Calculated properties

Pb3Si5 (Pmm2, no. 25) was studied in r2SCAN+SOC, where its volume per atom equals 26.7 Å3/atom. Within PBE+D3(BJ), Y2Bi2SbCl (P3m1, no. 156) is found to have a DOS within ~0.4 eV of E_F of 0.703 states/eV per atom. Within GGA-PBEsol, Ca3Ag3PAs2 (P-6, no. 174) (-2.4% biaxial strain in the (0001) plane) is found to have a unit-cell parameter a of 6.868 Å, a length of lattice vector c of 4.295 Å, a density of 5.912 g/cm^3, a mean nearest-neighbour distance of 2.707 Å, a minimum distance from Ca to its nearest neighbors of 2.883 Å and a largest Ca–ligand distance in the first coordination shell of 3.594 Å. CdCl2-type cadmium bromide (R-3m, no. 166) was studied in LDA (remark: doubtful: it includes the strain energy of another functional's geometry), where its ΔE_f equals -1.11 eV per atom. As measured, CdBr2 (R-3m) has a formation enthalpy of -316.2 kJ/mol (298 K). 3R-niobium disulfide (R3m, no. 160) was studied in SCAN, where its DOS within ~0.2 eV of E_F equals 0.829 states/eV per atom and its ⟨v_F⟩ equals 2.536 10⁵ m/s. ceria (cerium dioxide) (Fm-3m, no. 225) (+2% uniaxial strain along [110], other dimensions held) was studied in GGA-PBE (remark: without LO-TO splitting), where its ω_max(Γ) equals 416 cm⁻¹. Experiment gives unstrained CeO2 (fluorite, Fm-3m) a highest zone-centre phonon of 465 cm⁻¹. rutile (titanium dioxide) (-2% uniaxial strain along [100]) was studied in GGA-PBEsol, where its lowest zone-center optical phonon frequency (negative if imaginary) equals 87.23 cm⁻¹, its average high-frequency dielectric constant equals 7.980 and its directionally averaged long-wavelength refractive index equals 2.825. When unstrained TiO2 (P42/mnm) is measured, the electronic permittivity is 6.34 (average over crystal directions). When unstrained TiO2 (rutile, P42/mnm) is measured, the refractive index is 2.7 (in air). PbSnO3 (lead metastannate) (P4mm, no. 99) (on the lattice of PbTiO3) was studied in LDA, where its conduction-band effective mass equals 0.31 m_e. HfTiO4 (hafnium titanate) (P-4m2, no. 115) was studied in MACE-MPA-0 (machine-learned potential) (remark: without LO-TO splitting), where its ω_max(Γ) equals 671 cm⁻¹. A two-dimensional crystal of In2SeS (+1.2% uniaxial strain along a shortest lattice vector) was studied in GGA-PBE, where its unit-cell parameter a equals 4.036 Å, its b equals 20.63 Å, its mean nearest-neighbour distance equals 2.592 Å, its thickness t measured between outermost atomic centres equals 5.485 Å, its minimum distance from Se to its nearest neighbors equals 2.661 Å and its largest Se–ligand distance in the first coordination shell equals 2.676 Å. ScInGa2N4 (Pm, no. 6) (+1.5% uniaxial strain along [100]) was studied in GGA-PBE, where its elastic strain energy equals 1.647 meV per atom and its applied uniaxial stress (σ > 0 for tension) equals 2.668 GPa. Within GGA-PBE, InAl3N4 (Pm, no. 6) is found to have an average nearest-neighbor distance at the 4-coordinate Al site of 1.931 Å. 1T-hafnium disulfide was studied in PBE+D3(BJ), where its calculated electronic band gap equals 0.85 eV. As measured, it has a band gap of 2.06 eV (an indirect gap, at 20 K, by optical transmittance and thermoreflectance, on a single crystal). Within BLYP, Ta (Im-3m) (+0.8% uniaxial strain along [110]) is found to have a DOS within ~0.2 eV of E_F of 1.439 states/eV per atom, a ⟨v_F⟩ of 5.691 10⁵ m/s, an elastic strain energy of 0.611 meV per atom and an applied uniaxial stress (σ > 0 for tension) of 1.112 GPa. Within GGA-PBE, ScZn2Te3F (P-6m2, no. 187) (remark: doubtful) is found to have a DOS within ~0.2 eV of E_F of 0.139 states/eV per atom. Within GGA-PBEsol, pyrochlore bismuth stannate (+4.5% biaxial strain in the (001) plane, other dimensions held) is found to have a calculated electronic band gap of 2.42 eV. In experiments on unstrained Bi2Sn2O7 (phase not stated), the optical gap is 2.79 eV (powder, direct-transition Tauc plot, UV-vis diffuse reflectance).